Computed values

| crystal | symmetry | system | experiment | method | remark | result |
|---|---|---|---|---|---|---|
| tetragonal PbTiO₃ | P4mm | -3.6% biaxial strain in the (110) plane | - | PBE | - | reciprocal of the direction-averaged inverse hole effective mass 0.521 mₑ; energy relative to the unstrained structure 20.47 meV atom⁻¹; ⟨σ_∥⟩ (tension positive) -6.757 GPa |
| alpha-Ti₂O₃ | - | +1% uniaxial strain along [11-20] | - | GFN1-xTB (tight binding) | - | electronic DOS in a window of about ±0.2 eV centered on the Fermi energy 1.805 states/eV per atom; energy relative to the unstrained structure 0.547 meV atom⁻¹; σ_uniaxial (tensile > 0) 1.680 GPa |
| SnGeSi6 | P-42m | at 0.5 GPa | - | GW (G0W0 from PBE) | - | computed electronic band gap 0.5 eV |
| LiBiO₂ (lithium bismuth oxide) | I4₁/amd | - | - | PW91 | - | lowest zone-center optical phonon frequency (negative if imaginary) -160.8 cm^-1 |
| CdIn₂Se₄ (cadmium indium selenide) | P4̄2m | +0.5% biaxial strain in the (001) plane | - | r²SCAN | doubtful | reciprocal of the direction-averaged inverse hole effective mass 0.422 mₑ |
| CuAu-ordered Ga₀.₅In₀.₅P | - | +2.4% biaxial strain in the (001) plane | unstrained Ga0.5In0.5P (alloy, F-43m): highest zone-centre phonon = 372 cm⁻¹ (infrared transmission) | PBEsol | without LO-TO splitting | highest phonon wavenumber at q = 0 (without LO–TO splitting) 323 cm^-1 |
| intermetallic MnFeNi₂ | Pmmm | +2% biaxial strain in the (100) plane, other dimensions held | - | PBEsol | - | total magnetic moment per atom 1.9 μB/atom |
| GaAlNSb | Pmc2₁ | - | - | MACE-MPA-0 (machine-learned potential) | doubtful: it relaxed to a cell whose proportions differ from the given one's by over 8% | volume 19 Å3/atom |
| Zr₅CrSb₉ (zirconium chromium antimonide) | P4/n | - | - | PBE | - | largest single-site spin moment (m_max) 3.220 μ_B |
| AuCo4GaS8 | F-43m | - | - | PBE | - | formation energy from the elements -0.4 eV/atom |
| intermetallic Co₅Pd₃ | P6̄m2 | +1% uniaxial strain along [0001], other dimensions held | - | MEAM (force field) | - | energy relative to the unstrained structure 1.265 meV atom⁻¹; σ_uniaxial (tensile > 0) 3.168 GPa |
| RbBr (rubidium bromide) | Pm3̄m | +2% biaxial strain in the (001) plane | unstrained RbBr (NaCl type, Fm-3m): static permittivity = 4.7 | PBEsol+D3(BJ) | - | ε(0) 7 |